formula & space group & method & D(E) averaged from about 0.2 eV below to about 0.2 eV above E$_F$ [states/eV per atom] & mean Fermi velocity ⟨v$_F$⟩ [10⁵ m/s] & ħω_p (directional average) [eV] & unscreened plasma energy in the basal plane [eV] & intraband plasma frequency ω$_p$ (E ∥ c) [eV] & product of resistivity and electron mean free path, averaged over directions [10⁻¹⁶ Ω m²] & lab value \\
\hline
niobium(IV) selenide & R$\bar{3}$m, no. 166 & PBE+D3(BJ) & 0.592 & 4.740 & 4.247 & 4.938 & 2.309 & 14.00 & NbSe2 (P63/mmc): plasma energy 2.71 eV (in the basal plane, from the integrated optical conductivity, on a single crystal), plasma energy 2.71 eV (in the basal plane, conductivity sum rule to 8), plasma energy 1.21 eV (along c, from the integrated optical conductivity, on a single crystal) \\